DFT results

DFT-r2SCAN predicts that O8SiSn6 (space group F-43m) has an energy of formation of -1.7 eV per atom.

evGW0 from r2SCAN predicts that MgCdSi2As4 (space group I-4) has a least direct gap by evGW0 of 2.20 eV.

DFT-r2SCAN predicts that La3Ru (space group Pnma) has a volume of 31 Å³ per atom.

optB86b-vdW predicts that F3HgK (space group R3c) has a net moment of 0.0 μB per atom.

DFT-r2SCAN gives Bi2F7Rb (space group Cmm2) a hole mass in the heaviest direction of 3.42 mₑ, a holes' distance to the next band at their edge of 0.54 eV, an electrons' least distance to the next band, among the states near their edge of 1.55 eV, a holes' least distance to the next band, among the states near their edge of 0.20 eV, a mean mass of the heavier carrier of 1.81 mₑ and a ratio of the heavier carrier's mean mass to the lighter one's of 2.14.

a learned potential, quasi-harmonic to first order, on a structure that the potential relaxed and DFT didn't gives BSc3Sn (space group Pm-3m) a mean linear thermal expansion at 300 K by a learned potential of 9.3 10⁻⁶/K, a mean linear thermal expansion from 300 to 1000 K by a learned potential of 10.1 10⁻⁶/K, a mean Grüneisen parameter at 300 K by a learned potential of 1.35, a thermal pressure coefficient at 300 K by a learned potential of 2.44 MPa/K, a thermal expansion along a at 300 K by a learned potential of 9.3 10⁻⁶/K and a thermal expansion along b at 300 K by a learned potential of 9.3 10⁻⁶/K.

DFT-r2SCAN predicts that BMo (space group I41/amd) (treated as non-magnetic) has a volume of 10 Å³ per atom. In the lab, BMo (I41/amd) shows a volume of 10.23 Å³/atom (diffraction).

r2SCAN+rVV10 predicts that Ga2I4Sr (space group I4/mmm) has a volume of 39 Å³ per atom.